Simulation summary

chalcopyrite BeSnAs2 | vdW-DF2 | volume per atom 24.5 Å³ per atom
Bi2Se2Te (R3m) | GFN1-xTB (tight binding) | volume per atom 27.1 Å³ per atom; vs measured: Bi2Se2Te (R-3m): volume = 29.43 Å³/atom (diffraction)
SnPbGe3Si3 (No. 6) | LDA | volume per atom 23.7 Å³ per atom
Hf3VN4 (No. 47) | r2SCAN | volume per atom 11.2 Å³ per atom
half-Heusler TiNiSb | r2SCAN | volume per atom 17.2 Å³ per atom; vs measured: volume = 16.92 Å³/atom (diffraction)
In2Ga3N5 (No. 119) | HSE06 | volume per atom 12.9 Å³ per atom
Ga4GeAs2Se (No. 121) | MACE-MPA-0+D3(BJ) (machine-learned potential) | volume per atom 23.2 Å³ per atom
bismuth oxytelluride (No. 139), +1% axial strain in the [001] direction | r2SCAN+D3(BJ) | volume per atom 20.1 Å³ per atom
Y3GaO6 (No. 36), under 12 GPa pressure | LDA | volume per atom 11.9 Å³ per atom
hexagonal tungsten monocarbide (No. 187) | r2SCAN | volume per atom 10.4 Å³ per atom; vs measured: volume = 10.38 Å³/atom (diffraction)
chalcopyrite zinc silicon nitride, +3% biaxial strain parallel to (110) | HSE06 | volume per atom 10.7 Å³ per atom
Zr2PtSe3STe2 (No. 8) | BEEF-vdW | volume per atom 27.6 Å³ per atom